Calculated properties

PET-MAD-S 1.6+D3(BJ) (machine-learned potential) gives C6H14P4O4Te2 [P-1] (+1.2% biaxial strain in the (001) plane) a volume per atom of 13.8 A^3/atom.
MS1 gives orthorhombic molybdenum diphosphide [Cmc2_1] a volume per atom of 14.6 A^3/atom.
MACE-MPA-0 (machine-learned potential) predicts that monoclinic NiPd2Si4 [C2/m] has a volume per atom of 14.9 A^3/atom.
MACE-MPA-0 (machine-learned potential) gives tetragonal SnInCo [P4mm] (at 4 GPa) a volume per atom of 18.5 A^3/atom.
HSE06 gives rhombohedral VNa3Te4 [R3m] (at 6 GPa) a volume per atom of 25.3 A^3/atom.
MACE-MPA-0 (machine-learned potential) predicts that monoclinic GaIn4Sb2As3 [Cm] (-0.5% isotropic strain within the (100) plane) has a volume per atom of 30.8 A^3/atom.
PBEsol gives tetragonal LuAsSb [P4/nmm] a volume per atom of 23.1 A^3/atom.
r²SCAN+D3(BJ) gives C2H6Cl5TaTe [Cmc21] (at 4 GPa) a volume per atom of 14.6 A^3/atom. Experimentally, C2H6Cl5TaTe (Cmc21) at ambient pressure has a volume of 17.25 Å³/atom (100 K, diffraction).